Calculated properties

Task: estimate the r²SCAN+rVV10 result for RbTmBr4 [C2/c] (remark: 4f levels left out).
Answer: calculated minimum direct band gap 4.70 eV

Experimentally, MgGa2Se4 (I-4) has a band gap of 2.96 eV (defect chalcopyrite-like, tetragonal, powder, 300 K, UV-Vis-NIR diffuse reflectance).
Q: What does HSE06 give for tetragonal MgGa2Se4 [I-4, no. 82]?
A: The calculated minimum direct band gap is 2.97 eV, the calculated E_g^SOC is 2.83 eV and the calculated smallest direct gap including spin–orbit coupling (SOC) is 2.83 eV.

Q: What does HSE06 give for monoclinic CsRbVS3 [C2/m, no. 12]?
A: The calculated minimum direct band gap is 2.15 eV and the calculated E_g^SOC is 2.02 eV.

Q: What does r²SCAN+U+rVV10 give for monoclinic Mn(HSO4)2·H2O [P2_1/c, no. 14]?
A: The calculated minimum direct band gap is 5.10 eV.

Task: estimate the HSE06 result for monoclinic Ca2CrMoO6 [P2_1/c, no. 14].
Answer: calculated minimum direct band gap 1.60 eV

Q: What does HSE06 give for HfNF [R-3m]?
A: The calculated minimum direct band gap is 3.64 eV, the calculated E_g^SOC is 3.63 eV and the calculated smallest direct gap including spin–orbit coupling (SOC) is 3.63 eV.

Q: What does HSE06 give for monoclinic AgAlTeS [Cc, no. 9]?
A: The calculated minimum direct band gap is 2.43 eV, the calculated E_g^SOC is 2.37 eV and the calculated smallest direct gap including spin–orbit coupling (SOC) is 2.37 eV.

Task: estimate the HSE06 result for trigonal BaTa2Se6 [P-31m, no. 162].
Answer: calculated minimum direct band gap 1.71 eV, calculated E_g^SOC 1.61 eV and calculated smallest direct gap including spin–orbit coupling (SOC) 1.66 eV